Within DFT-PBE, HgZn₂Sn (F-43m) (4 GPa) (remark: doubtful) is found to have a density of states within about 0.2 eV of the Fermi energy of 0.345 states/eV per atom.
Pb₂Si₆C₇Ge (P3m1) (biaxial ε_∥ = -3.6%, (0001) plane) was studied in rev-vdW-DF2, where its density of states within about 0.4 eV of the Fermi energy equals 0.173 states/eV per atom, its energy relative to the unstrained structure equals 40.12 meV per atom and its mean in-plane stress (negative in compression) equals -12.90 GPa.
Within DFT-PBE, TaW₄ (C2/m) (biaxial ε_∥ = -1.2%, (001) plane) is found to have an average volume per atom of 16.1 Å^3/atom.
ScSr₂TaO₆ (Pmm2) was studied in LAK (remark: doubtful: it includes the strain energy of another functional's geometry), where its formation enthalpy equals -3.49 eV/atom.
ScAlN₂ (P3m1) (16 GPa) was studied in DFT-PBEsol, where its calculated minimum direct band gap equals 2.081 eV.
TiWO₅ (Amm2) (biaxial ε_∥ = -2.4%, (001) plane) was studied in DFT-PBEsol, where its cell parameter a equals 3.670 Å, its b equals 3.710 Å, its c lattice constant equals 12.94 Å, its density equals 5.877 g/cm³, its average nearest-neighbor distance equals 1.850 Å and its minimum first-shell coordination distance d_min of O equals 1.789 Å.
Within revPBE, NaLiNb2Se6 (R32) is found to have a calculated VBM–CBM gap of 0.00 eV.
Within DFT-HSE06, a nanosheet of YInTe₂Cl₂ (+2.4% in-plane biaxial strain) is found to have a calculated VBM–CBM gap of 2.73 eV.
Within LAK, MnSe₂O₆ (P2₁/c) (uniaxially strained by -1.5% along [001]) (remark: doubtful) is found to have an electron effective mass m* of 1.31 m₀.
Within DFT (LDA), Pb₂TiSnO₆ (P4mm) (uniaxially strained by -2.4% along [001]) is found to have a hole eff. mass (directional harmonic avg.) of 0.579 m₀, an energy relative to the unstrained structure of 3.342 meV per atom and a uniaxial tensile stress (negative in compression) of -3.402 GPa.
Bi2Sb4Se2Te7 (C2/m) (+2.4% uniaxial strain along [010], other dimensions held) was studied in DFT (LDA), where its energy relative to the unstrained structure equals 4.652 meV per atom and its uniaxial tensile stress (negative in compression) equals 1.973 GPa.
NaTl (P4/mmm) (P4/mmm site ordering) was studied in DFT-PBE, where its density of states within about 0.4 eV of the Fermi energy equals 0.470 states/eV per atom.
GaB5P6 (Cm) was studied in DFT-r2SCAN (remark: doubtful: it includes the strain energy of another functional's geometry), where its formation enthalpy equals -0.34 eV/atom.
Within vdW-DF-cx, Mg₂Co₃O₅ (I-4m2) is found to have an average volume per atom of 11.4 Å^3/atom.
MnCoPdNi (Pmm2) (+1.5% biaxial strain in the (001) plane) was studied in DFT-PBEsol, where its magnetic moment equals 1.56 μB per atom.
LiAg₂Bi (Fm-3m) (lattice parameters set to LiAg₂Sb values) was studied in MS2, where its calculated VBM–CBM gap equals 0.00 eV.
Within PBEsol+U, NiAlF₅ (C2/m) is found to have a largest atomic spin magnetic moment of 1.808 Bohr magnetons.
Within DFT-PBE, BaAlSiH (P3m1) is found to have an average volume per atom of 21.3 Å^3/atom.
Within GW (G0W0@PBE), Janus SnSSe (P3m1) (+2.4% biaxial strain in the (0001) plane, other dimensions held) is found to have a calculated VBM–CBM gap of 1.31 eV. As measured, SnSSe (alloy, P-3m1) has a band gap of 1.59 eV (nanostructure, diffuse reflectance).
Within DFT-PBE, ZnTe (biaxial ε_∥ = +3.6%, (001) plane) is found to have an electron effective mass m* of 0.07 m₀. In the lab, unstrained ZnTe (F-43m) shows an electron mass of 0.13 m_e.
Within PET-OMAD-S (machine-learned potential), anatase (TiO₂) is found to have an average volume per atom of 11.3 Å^3/atom. In experiments on TiO2 (I41/amd), the volume is 11.36 Å³/atom (diffraction).
Ga₂AlN₃ (P3m1) (+2.4% uniaxial deformation along [0001], cell otherwise fixed) was studied in DFT (LDA), where its calculated VBM–CBM gap equals 2.22 eV. In the lab, Ga2AlN3 (alloy, P63mc) shows a band gap of 4.09 eV (film, photoluminescence peak).
Within r2SCAN+D3(BJ), trigonal Te (P3₂21) (remark: without LO-TO splitting) is found to have a maximum zone-center phonon frequency (no LO-TO splitting) of 138 cm-1. In experiments on it, the highest zone-centre phonon is 141 cm⁻¹ (Raman at room temperature).
Within DFT-PBEsol, vacancy-ordered double perovskite Cs₂WCl₆ (Fm-3m) is found to have a formation enthalpy of -1.45 eV/atom. Experiment gives it a formation enthalpy of -1446 kJ/mol, or -1.665 eV/atom (298 K, combustion calorimetry).